DFT results

Task: estimate the hybrid DFT (HSE06) result for the (100) surface of SnSi2Ge3 [I-4m2] (8.1 Å film, hydrogen-capped).
Answer: VBM depth below vacuum 4.76 eV

Q: What does DFT (r2SCAN) give for the rhombohedral YAlO3(11-20) surface [R-3c, No. 167] (film thickness 8.0 Å)?
A: The VBM depth below vacuum is 6.71 eV.

Q: What does DFT-LDA give for the tetragonal Na3Cl2Br(110) surface [I4/mmm, No. 139] (film thickness 11.4 Å)?
A: The VBM depth below vacuum is 6.83 eV.

Q: What does HSE06@PBE give for a sheet of Ga2SeS [R3m] (3 layers) (remark: doubtful)?
A: The VBM depth below vacuum is 6.33 eV.

Experimentally, the (110) surface of GaP (F-43m) has an ionisation energy of 6.01 eV ((110) face).
Q: What does DFT (r2SCAN) give for the (110) surface of zinc-blende GaP [F-43m] (9.6 Å film)?
A: The VBM depth below vacuum is 5.56 eV.

Q: What does DFT (PBEsol) give for the cubic HfNiSi(110) surface [F-43m, No. 216] (film thickness 4.0 Å)?
A: The VBM depth below vacuum is 3.97 eV.

When Sb2Se3 (orthorhombic, Pbnm setting, Pnma) is measured, the ionisation energy is 5.13 eV ((100) face, XPS valence band edge and secondary electron cut-off).
Task: estimate the PBE+D3 result for a two-dimensional structure of orthorhombic Sb2Se3 [Pnma, No. 62] (1L).
Answer: VBM depth below vacuum 5.36 eV

Task: estimate the DFT (PBEsol) result for the (0001) surface of Li2AgP [P63/mmc] (3.8 Å film).
Answer: VBM depth below vacuum 1.68 eV

Q: What does DFT-LDA give for a two-dimensional structure of Janus PtSSe [P3m1, No. 156] (1L) (remark: doubtful)?
A: The VBM depth below vacuum is 6.54 eV.

Task: estimate the DFT (PBE) result for a (110) thin film of Ca2SrPBi (film thickness ~9 Å, plane indexed on the ordered lattice, Sb replacing the outermost Bi atoms).
Answer: VBM depth below vacuum 3.55 eV

Task: estimate the RPBE result for the (11-20) surface of GaBAs2 [R3m] (3.7 Å film).
Answer: VBM depth below vacuum 5.37 eV

Q: What does PBE0@PBE give for a two-dimensional structure of monoclinic MoSTe [Cm, No. 8] (2-layer slab)?
A: The VBM depth below vacuum is 5.48 eV.